HSE06 hybrid DFT run on Ti₃Ag₂Al in P4/mmm, #123 finished: lowest zone-center optical phonon frequency (negative if imaginary) = 79.88 1/cm
PET-OMAD-S (machine-learned potential) run on Mg5Sc3 in Cmmm finished: lowest zone-center optical phonon frequency (negative if imaginary) = 71.68 1/cm
PET-OMat-S (machine-learned potential) run on PdTe in Fm3̄m, #225, (001) biaxial strain, ε = +0.5% finished: lowest zone-center optical phonon frequency (negative if imaginary) = 121.5 1/cm
BEEF-vdW run on Zn₂ScPd₃ in P4/mmm, #123 finished: lowest zone-center optical phonon frequency (negative if imaginary) = 77.54 1/cm
PET-MAD-S 1.6 (machine-learned potential) run on K₂Au₂TiTe₄ in C222, #21 finished: lowest zone-center optical phonon frequency (negative if imaginary) = 10.46 1/cm
DFT (PBEsol) run on NaRhS₂ in R3̄m, #166 finished: lowest zone-center optical phonon frequency (negative if imaginary) = 126.9 1/cm
PET-MAD-S 1.6 (machine-learned potential) run on BaLi₄Sb₂ in R3̄m, #166 finished: lowest zone-center optical phonon frequency (negative if imaginary) = 61.64 1/cm
DFT (PBEsol) run on low cristobalite (SiO₂) finished: lowest zone-center optical phonon frequency (negative if imaginary) = 45.18 1/cm, ⟨ε_∞⟩ = 2.254, direction-averaged n(0) = 1.501, refractive index difference n_e − n_o = -0.004 [observed: electronic permittivity 2.2 (along c), refractive index 1.48 (low (α) cristobalite, at 589 nm, mean index), size of the birefringence 0.003 (α-cristobalite, single crystal, average value for the natural mineral)]
PET-OMat-S+D3(BJ) (machine-learned potential) run on Hf₄Pd₄TlInSb₂ in I4̄, #82 finished: lowest zone-center optical phonon frequency (negative if imaginary) = 85.39 1/cm
SevenNet-0 (machine-learned potential) run on SrCaZn₄Al₄N₈ in P1, #1 finished: lowest zone-center optical phonon frequency (negative if imaginary) = 85.69 1/cm
r2SCAN meta-GGA run on Pd₅S in C2/m, #12 finished: lowest zone-center optical phonon frequency (negative if imaginary) = -123.6 1/cm
DFT (PBEsol) run on Zr6RuGa2 in P-62m finished: lowest zone-center optical phonon frequency (negative if imaginary) = 100.6 1/cm
HSE06+D3(BJ) run on C₃₄H₂₈N₄ in C2/m, #12 finished: lowest zone-center optical phonon frequency (negative if imaginary) = 30.52 1/cm
SevenNet-l3i5 (machine-learned potential) run on FeCo4Ni8 in C2/m finished: lowest zone-center optical phonon frequency (negative if imaginary) = 94.32 1/cm
SevenNet-0 (machine-learned potential) run on Cs₂AgCuTe₂ in P6̄m2, #187 finished: lowest zone-center optical phonon frequency (negative if imaginary) = 24.82 1/cm
DFT (PBEsol) run on RuCo₂NiGe₂ in P3m1, #156 finished: lowest zone-center optical phonon frequency (negative if imaginary) = 109.1 1/cm
PET-OMat-S (machine-learned potential) run on Ta₂SnTe₄ in Imm2, #44 finished: lowest zone-center optical phonon frequency (negative if imaginary) = 20.05 1/cm
DFT (PBEsol) run on Y2Fe2O5 in P42/m finished: lowest zone-center optical phonon frequency (negative if imaginary) = 125.0 1/cm
DFT (PBEsol) run on HfAlGa2 in P4/mmm finished: lowest zone-center optical phonon frequency (negative if imaginary) = 111.6 1/cm
DFT-LDA run on KBaBi in F4̄3m, #216 finished: lowest zone-center optical phonon frequency (negative if imaginary) = 84.19 1/cm, refractive index difference n_e − n_o = 0.000
PET-OMAD-S (machine-learned potential) run on LuLiSn2 in P4/nmm finished: lowest zone-center optical phonon frequency (negative if imaginary) = 47.58 1/cm
PET-OMat-S (machine-learned potential) run on Gd₂Ni₈AlGe in Immm, #71 finished: lowest zone-center optical phonon frequency (negative if imaginary) = 60.43 1/cm
r2SCAN meta-GGA run on scheelite-type RbReO₄, (100) biaxial strain, ε = +2% finished: lowest zone-center optical phonon frequency (negative if imaginary) = 42.49 1/cm, ⟨ε_∞⟩ = 2.533, direction-averaged n(0) = 1.591
DFT (PBEsol) run on Ba₂LaSbO₆ in R3̄, #148, (0001) biaxial strain, ε = -1.5% finished: lowest zone-center optical phonon frequency (negative if imaginary) = -46.75 1/cm, ⟨ε_∞⟩ = 4.368, direction-averaged n(0) = 2.090, refractive index difference n_e − n_o = -0.017